Simulation summary

We ran r2SCAN+rVV10 on tetragonal YAgBi2 (P4/nmm) and found that its D_calc is 9.84 g cm⁻³, its E_compound − E_competing phases is 36 meV per atom, its cohesive energy (E_coh) is 3.69 eV atom⁻¹ and its DOS at E_F is 0.36 per eV per atom.
When PrAu2Si2 (I4/mmm) is calculated with PBEsol, harmonic, the upper edge of the PBEsol phonon spectrum is 433 1/cm, the PBEsol frequency of the most unstable phonon mode (negative, or 0 if no mode is unstable) is 0 1/cm, the PBEsol frequency of the lowest zone-center optical mode (imaginary given as negative) is 64 1/cm, the PBEsol gold phonon band center is 78 1/cm, the Au RMS thermal displacement per Cartesian direction at 298 K from PBEsol is 0.093 angstrom and the Au RMS thermal displacement per Cartesian direction at 0 K from PBEsol is 0.0354 angstrom.
When trigonal La2I (P-3m1) is calculated with r2SCAN (remark: the magnetic order is undecided), the net magnetization is 0.25 μ_B/atom.
When trigonal Pb2InS2I (P3m1) is calculated with r2SCAN+rVV10, the formation energy from the elements is -0.58 eV atom⁻¹.
When tetragonal Cu2AlBSe4 (I-4) is calculated with HSE06, the calculated energy gap is 2.65 eV.
Measurements on As2S3 (P21/c) find a volume of 23.38 Å³/atom (diffraction). When monoclinic As2S3 (P21) is calculated with r2SCAN+rVV10, the volume is 25.0 Å³/atom.
When Ca3Zn4Ga7 (Immm) is calculated with PBEsol, at 300 K with vibrations, the finite-temperature volume V at room temperature (DFT-PBEsol, vibrations included) is 18.81 Å³/atom.
When trigonal Li2AgB (P-3m1) is calculated with r2SCAN, the r2SCAN logarithmically averaged phonon energy ħω_log is 26.6 meV, the r2SCAN London penetration depth λ_L in the clean limit is 40 nm, the ξ_clean (r²SCAN) is 1784 nm, the r2SCAN superconducting gap anisotropy on the Fermi surface is 406 % and the λ_ep⟨(ħω)²⟩ with the r²SCAN functional is 1076 meV².
When CaPbLa2I4 (Imm2) is calculated with r2SCAN, the net magnetization is 0.00 μ_B/atom.
We ran HSE06 on orthorhombic PbZn2PI3 (Amm2) and found that its calculated energy gap is 1.45 eV.
We ran r2SCAN on tetragonal ThCoBN (P4/nmm) and found that its net magnetization is 0.00 μ_B/atom.
We ran r2SCAN+rVV10 on tetragonal PbMoO4 (P4/nbm) and found that its net magnetization is 0.00 μ_B/atom.
When orthorhombic PbGe2S3 (Ama2) is calculated with vdW-DF3-opt2, the net magnetization is 0.00 μ_B/atom.
When tetragonal LiF (I41md) is calculated with r2SCAN+rVV10, the net magnetization is 0.00 μ_B/atom.
When tetragonal Cs2NaNbS4 (I-42m) is calculated with r2SCAN, the high-frequency dielectric constant ε_∞ is 3.80.
As measured, K2PtBr6 (Fm-3m) has a density of 4.66 g/cm³ (297 K). When cubic K2PtBr6 (Fm-3m) is calculated with r2SCAN, the D_calc is 4.47 g cm⁻³, the E_compound − E_competing phases is -86 meV per atom and the cohesive energy (E_coh) is 2.86 eV atom⁻¹.
We ran DD-r2SCANH with spin-orbit coupling on NaPa3O8 (C2/m) and found that its calculated energy gap is 5.03 eV.
When SnS2O6F2 (P21/c) is calculated with r2SCAN+rVV10, the D_calc is 3.38 g cm⁻³, the E_compound − E_competing phases is 47 meV per atom and the cohesive energy (E_coh) is 4.20 eV atom⁻¹.
When tetragonal Rh2BeH2 (I4/mmm) is calculated with PBEsol, the D_calc is 9.17 g cm⁻³ and the DOS at E_F is 0.33 per eV per atom.
When monoclinic BaAl4O7 (C2/c) is calculated with r2SCAN, the formation energy from the elements is -3.31 eV atom⁻¹.
When AcAsS (Pnma) is calculated with r2SCAN+D4, the volume is 25.9 Å³/atom.
When monoclinic LiCaBiSe3 (Cm) is calculated with r2SCAN+rVV10, the D_calc is 5.50 g cm⁻³, the E_compound − E_competing phases is 25 meV per atom and the cohesive energy (E_coh) is 3.72 eV atom⁻¹.
We ran r2SCAN on Li5Sr4Ta7O24 (R3) and found that its formation energy from the elements is -3.06 eV atom⁻¹.
We ran r2SCAN+rVV10, from the Fermi surface on trigonal La3P2I (P-3m1) and found that its mean free-carrier plasma frequency ω_pl is 2.84 eV.
When trigonal BaGeTeO6 (P312) is calculated with r2SCAN, of the electrons alone, at long wavelengths, the n is 1.801 and the double refraction is 0.113.
When tetragonal Ba4O3(O2) (I4mm) is calculated with r2SCAN, for one domain at 0 K, the unsigned longitudinal piezoelectric modulus d in the c direction is 19.5 pC/N.
When orthorhombic TaNS (Pmmn) is calculated with r2SCAN, the net magnetization is 0.00 μ_B/atom.
Experimentally, SbTeI (orthorhombic) has a density of 5.96 g/cm³ (X-ray density). We ran vdW-DF3-opt2 on SbTeI (C2/m) and found that its D_calc is 5.94 g cm⁻³ and its E_compound − E_competing phases is 9 meV per atom.
When VO2F (Cc) (no spin) is calculated with r2SCAN+rVV10, the volume is 11.7 Å³/atom.
In experiments on CuBr (F-43m), the hole mass is 1.4 m_e (weighted average). We ran r2SCAN+rVV10 on CuBr-IV (P4/nmm) and found that its largest principal effective mass of holes is 2.07 m_e, its VB1–VB2 splitting at the VBM is 0.00 eV, its minimum energy separation to the next conduction band for states near the CBM is 2.87 eV, its closest approach in energy of the top valence band to the next lower band around the VBM is 0.00 eV and its avg. intralayer hole eff. mass is 1.33 m_e.
Experiment gives MnWO4 (P2/c) a bulk modulus of 131 GPa (single crystal, high-pressure single-crystal diffraction of Macavei and Schulz). We ran PBEsol, Reuss's bound at 300 K on MnWO4 (P2/c) and found that its bulk modulus in the Reuss approximation at room temperature calculated with the PBEsol functional is 126.1 GPa.
When Hf2Si (I4/mcm) is calculated with PET-OMAD, Reuss's bound at 300 K (on a structure that the potential relaxed and DFT didn't), the K_R (300 K, MLIP) is 121 GPa.